First-principles data

formula  symmetry  system  functional  remark  calculated direct gap E_g^dir [eV]  expt.
barium pentatitanate  P21/c, monoclinic  -  hybrid DFT (HSE06)  -  4.38  -
CsS2Sb  P21/c, monoclinic  lattice parameters and atomic positions from r2SCAN+rVV10  G0W0@r2SCAN  -  3.31  -
monazite europium orthophosphate  -  -  r2SCANh  -  1.81  -
bytízite (Cu3SbSe3)  -  -  DFT (PBE)  -  0.65  -
Li2In2SiSe6  Cc  on the r2SCAN+rVV10 structure  PBE0  -  3.12  optical gap = 2.54 eV (at an unstated temperature)
BaAl4Se7  Pc  on the r2SCAN+rVV10 structure  TASK  -  3.87  -
α-anhydrous sodium tetraborate  -  -  optB86b-vdW  -  4.65  -
empressite (AgTe)  -  lattice parameters and atomic positions from r2SCAN+rVV10  HLE17  -  0.55  band gap = 0.73 eV (orthorhombic)
Mn3O8Ta2  I41/a, tetragonal  lattice parameters and atomic positions from r2SCAN+U  LC-ωPBE  -  9.33  -
RbPb2Cl5  P21/c  -  hybrid DFT (HSE06)  -  4.76  band gap = 4.83 eV (monoclinic)
CdI2-type zirconium(IV) selenide  -  lattice parameters and atomic positions from r2SCAN+rVV10  G0W0@r2SCAN, plus r2SCAN's shift by spin-orbit coupling  -  1.88  smallest direct gap = 1.61 eV
orthorhombic neodymium ferrite  -  lattice parameters and atomic positions from r2SCAN+U  r2SCAN0  4f levels left out  5.10  optical gap = 2.06 eV (orthorhombic)
orthorhombic aluminium tungstate  -  -  rev-vdW-DF2  -  4.52  -
Bi2Fe4O9  Pbam, orthorhombic  -  r2SCAN0  -  5.08  Bi2Fe4O9 (Pbam): smallest direct gap = 2.8 eV (film, optical)
KBiSe2  R-3m  -  PBE0  -  2.74  KBiSe2 (alloy, Fm-3m): band gap = 0.84 eV (diffuse reflectance)
caesium silver indium chloride double perovskite  Fm-3m, cubic  lattice parameters and atomic positions from r2SCAN+rVV10  hybrid DFT (HSE06)  -  2.37  -
terbium orthovanadate  I41/amd, tetragonal  -  HSEsol  4f levels left out  4.58  -
tungsten(VI) oxytetrafluoride  P-1, triclinic  -  r2SCANh  -  6.01  -
Mn3S12Sb4Sm2  C2/m, monoclinic  -  rev-vdW-DF2  4f levels left out  0.88  optical gap = 1.5 eV
Ta3N5  Cmcm  -  r2SCAN0  -  3.44  -
monoclinic potassium lutetium double tungstate  -  -  BEEF-vdW  -  3.73  -
chromic sulphate  R-3, rhombohedral  -  hybrid DFT (HSE06)  -  4.85  -
Al2Os  I4/mmm, tetragonal  -  LAK  -  1.71  -
GdS3Sc  Pnma, orthorhombic  structure relaxed at the r²SCAN level  HISS  -  3.42  band gap = 2.1 eV (optical band gap)